Computed values

r2SCAN gives VOF (vanadium(III) oxyfluoride) (P41212) a net magnetization of 0.7 μ_B/atom.

PBEsol gives SrIrRhO6 (P-31c) a net magnetization of 0.2 μ_B/atom.

PBEsol gives TaMnAl2 (P4/mmm) (lattice fixed to that of VMnAl2) a net magnetization of 0.5 μ_B/atom.

rVV10 gives Cr3Si-type V3Ni (lattice fixed to that of V3Ir) (remark: doubtful) a net magnetization of 0.0 μ_B/atom.

HSE06 gives PtNi (P213) a net magnetization of 0.8 μ_B/atom. As measured, Ni0.5Pt0.5 (alloy, Fm-3m) has a saturation moment per atom of 0.22 μB (average moment per atom).

r2SCAN gives BaCrV2O8 (P-3m1) (lattice fixed to that of BaMoV2O8) a net magnetization of 0.2 μ_B/atom.

r2SCAN gives V3Se2Te4 (P3m1) (moments aligned ferromagnetically) a net magnetization of 0.3 μ_B/atom.

HSEsol predicts that Pb2FeTaO6 (lead iron tantalate) (Pmm2) (remark: not the ground state) has a net magnetization of 0.5 μ_B/atom.

PBEsol gives Co5Al4Ge (P4/mmm) (ferromagnetic (110) sheets with alternating magnetization) a net magnetization of 0.0 μ_B/atom.

HSEsol predicts that CsTmO2 (R-3m) has a net magnetization of 0.5 μ_B/atom.

BLYP predicts that ZrVNi2Si4 (P4mm) has a net magnetization of 0.1 μ_B/atom.

HSE06 predicts that FeAu2In (Pmmm) (under uniaxial strain of +3% in the [100] direction) has a net magnetization of 0.0 μ_B/atom.

HISS predicts that NpSe2 (neptunium diselenide) (P4/nmm) has a net magnetization of 1.3 μ_B/atom.

r2SCAN predicts that FeCu7 (I4/mmm) has a net magnetization of 0.4 μ_B/atom.

SCAN+rVV10 predicts that ZrFeSb (P63mc) has a net magnetization of 0.5 μ_B/atom.

PBEsol predicts that Mg2LaSmCu4 (P-6m2) (-0.5% uniaxial strain along [0001]) has a net magnetization of 0.8 μ_B/atom.